DFT results

- fluorite calcium difluoride: DFT (PBE) atomic volume 13.9 Å³/atom [measured: volume = 13.50 Å³/atom (100 K, diffraction)]
- orthorhombic tin(IV) oxide (SnO2) [C2221]: DFT (r2SCAN) atomic volume 22.8 Å³/atom [measured: SnO2 (P42/mnm): volume = 11.91 Å³/atom (diffraction)]
- tetragonal germanium(IV) oxide (GeO2) [I-4m2], -1% (100) biaxial strain: DFT (PBE) atomic volume 17.6 Å³/atom [measured: unstrained GeO2 (P42/mnm): volume = 9.23 Å³/atom (diffraction)]
- cubic niobium-three-tin (Nb3Sn) [Pm-3m]: PET-OMat-S (machine-learned potential) atomic volume 19.0 Å³/atom [measured: Nb3Sn (Pm-3n): volume = 18.42 Å³/atom (diffraction)]
- Nb7Co6 μ phase: MACE-MPA-0 (machine-learned potential) atomic volume 14.4 Å³/atom
- cubic Ba3Ca [Fm-3m]: DFT (PBE) atomic volume 57.3 Å³/atom
- tetragonal SrCaHf2O6 [I-42m]: DFT (LDA) atomic volume 12.7 Å³/atom
- B1 silver monochloride, -3% (110) biaxial strain: DFT (PBE) atomic volume 21.7 Å³/atom [measured: unstrained AgCl (Fm-3m): volume = 21.33 Å³/atom (diffraction)]
- κ-Fe3AlC [Pm-3m], -0.75% (110) biaxial strain: AM05 atomic volume 10.0 Å³/atom
- orthorhombic TlGaSeTe [Fmmm], under uniaxial strain of +2% in the [100] direction: DFT (PBE) atomic volume 30.4 Å³/atom
- Ru5Rh [C2/m]: DFT (r2SCAN) atomic volume 13.6 Å³/atom
- Fe3Co2Ni7 [Amm2]: MEAM (force field) atomic volume 11.3 Å³/atom